Simulation summary

tetragonal SnGa (I-4m2) by optB88-vdW (remark: without LO-TO splitting) → highest phonon wavenumber at q = 0 (without LO–TO splitting) 127 cm-1
tetragonal Al2NiPt (P4/mmm), +2.25% [010]/[001] shear strain by CHGNet 0.3.0 (machine-learned potential) (remark: without LO-TO splitting) → highest phonon wavenumber at q = 0 (without LO–TO splitting) 331 cm-1
rhombohedral TiHfScCuO6 (R3) by SevenNet-l3i5 (machine-learned potential) (remark: without LO-TO splitting) → highest phonon wavenumber at q = 0 (without LO–TO splitting) 633 cm-1
Al4PAs2Sb (Pmm2) by GFN1-xTB (tight binding) (remark: without LO-TO splitting) → highest phonon wavenumber at q = 0 (without LO–TO splitting) 413 cm-1
tetragonal yttrium monoaluminate (I4/mcm) by PBEsol+D3(BJ)-ATM (remark: without LO-TO splitting) → highest phonon wavenumber at q = 0 (without LO–TO splitting) 803 cm-1
cubic perovskite potassium tin triiodide, at 6 GPa by PET-MAD-S 1.6 (machine-learned potential) (remark: without LO-TO splitting) → highest phonon wavenumber at q = 0 (without LO–TO splitting) 160 cm-1
cubic CsNaGeF6 (F-43m), lattice fixed to that of NaTlGeF6 by DFT (PBEsol) (remark: without LO-TO splitting) → highest phonon wavenumber at q = 0 (without LO–TO splitting) 593 cm-1
α-trigermanium tetranitride by DFT (PBE) (remark: without LO-TO splitting) → highest phonon wavenumber at q = 0 (without LO–TO splitting) 851 cm-1 [measured: Ge3N4 (Fd-3m): highest zone-centre phonon = 856 cm⁻¹ (powder, Raman spectroscopy)]